Computed values

formula & symmetry & method & mean atomic volume [Å3/atom] & experiment \\
\hline
VWC$_2$ & Pmm2 & PET-MAD-S 1.6 (machine-learned potential) & 9.9 & - \\
L12 In$_3$Y & - & vdW-DF-C09 & 24.0 & volume 24.33 Å³/atom (diffraction) \\